First-principles data

* K2Sr14Ge3Te9 (space group P2): r²SCAN+rVV10 formation enthalpy -1.5 eV atom⁻¹
* NaSr4GdAg6(AsO4)6 (space group P-1): r2SCAN meta-GGA (remark: the magnetic order is undecided) magnetization M 0.2 μ_B/atom
* CsSc12Si2Te12 (space group P2/m): r²SCAN+rVV10 atomic volume 27 Å³ per atom
* SmSe2S (space group Cmcm): r²SCAN+rVV10 theoretical density 6.21 g/cm3, formation energy ΔEcp relative to the most competing phases -12 meV atom⁻¹, DOS at the Fermi level 0.16 per eV per atom
* K2S (space group Amm2): r²SCAN+rVV10 bulk elastic modulus 23 GPa
* Na2CaOs4P4 (space group I4/mmm): r2SCAN meta-GGA formation enthalpy -0.6 eV atom⁻¹
* Ca3Al2Te2O12 (space group I41/acd), (110)-oriented surface: r2SCAN meta-GGA (remark: perhaps lowered by a distortion) surface energy per unit area 1.2 J m⁻²
* K4Na14Ba9O18 (space group P4mm): r²SCAN+rVV10 atomic volume 17 Å³ per atom
* Ca7PtGa16Se16S16 (space group P2): r²SCANh formation enthalpy -1.2 eV atom⁻¹
* ScTaN2 (space group P63/mmc): r2SCAN meta-GGA calculated band gap Eg 0.0 eV
* TaNi5Te2 (space group I4/mmm): r²SCAN+D4 shear modulus G 35 GPa, elastic modulus (E) 85 GPa
* RhBi2 (space group P-1), pH: 0: a Pourbaix diagram (r²SCAN+rVV10, with tabulated energies of ions and oxides) Pourbaix decomposition energy at pH 0 and 0.8 V 1.13 eV atom⁻¹, fraction of non-O, non-H atoms dissolved or released as gas at pH 0 and 0.8 V 67 %, Pilling–Bedworth ratio for the O-containing solids formed at pH 0 and 0.8 V 0.4
* LaNiZn (space group C2/m), (001)-oriented surface, no spin: r2SCAN meta-GGA workfunction 2.5 eV
* Ca2Ta3N6 (space group C2/m): r2SCAN meta-GGA bulk elastic modulus 182 GPa
* Cd14SnSe16 (space group Cm): r2SCAN meta-GGA bulk elastic modulus 41 GPa
* orthorhombic AgNbO3 (space group Pbcm): r2SCAN meta-GGA calculated band gap Eg 2.1 eV; vs measured: band gap = 2.8 eV (polycrystal, UV-vis absorption)
* LaTa2VO9 (space group Pna21), (100)-oriented surface, on: anion: r2SCAN meta-GGA anion-site hydrogen adsorption energy ΔE_ads -1.37 eV
* Ga7Se10 (space group C2), (001)-oriented surface: the study of adsorption in HSE06+D4 (starting from r²SCAN+rVV10's structures) CO adsorption energy (HSE06+D4) -0.31 eV
* PbAl2S3 (space group P-3m1): r2SCAN meta-GGA theoretical density 4.44 g/cm3, atomization energy per atom 4.15 eV atom⁻¹, DOS at the Fermi level 0.12 per eV per atom
* Ac3Ni4Rh2B6C3 (space group I4/mmm), (114)-oriented surface, no spin: DFT (PBEsol) surface energy per unit area 1.5 J m⁻²
* MnPd4In (space group P21/m): r2SCAN meta-GGA formation enthalpy -0.5 eV atom⁻¹
* AlGeSe (space group R-3m): HSE06+D3 calculated direct gap Eg^dir 1.55 eV, bandgap calculated with spin–orbit coupling (SOC) 1.17 eV, theoretical density 4.23 g/cm3, formation energy ΔEcp relative to the most competing phases 15 meV atom⁻¹
* Li4Pb (space group I4/m): r²SCAN+rVV10 atomic volume 19 Å³ per atom
* Cu2Te3 (space group C2/m), (111) surface: rev-vdW-DF2 workfunction 4.9 eV
* Li2Ba2AgAsTe2 (space group P63mc): DD-RSH-CAM with spin-orbit coupling calculated DD-RSH-CAM Eg(min. direct) − Eg(fundamental) 0.22 eV
* ScAl3C3 (space group P63/mmc): HSE06 hybrid DFT calculated band gap Eg 0.7 eV
* V16Cd8C11 (space group R-3m): DFT (PBEsol) shear modulus G 98 GPa, elastic modulus (E) 245 GPa
* Sc2Os3Al (space group P63/mmc): r2SCAN meta-GGA magnetization M 0.0 μ_B/atom
* MgAl2SiN4 (space group Pc): HSE06 hybrid DFT calculated band gap Eg 5.4 eV
* RbTaW6S14 (space group P-6): derived from HSE06, and from the study of doping limits (r²SCAN+rVV10, against HSE06's band edges) width of the Fermi-level window between the doping limits 0.00 eV
* NbOsSi (space group Pnma), (112) surface: r2SCAN meta-GGA workfunction 4.7 eV
* hexagonal La2O2S: r2SCAN meta-GGA atomic volume 20 Å³ per atom; vs measured: volume = 19.70 Å³/atom (diffraction)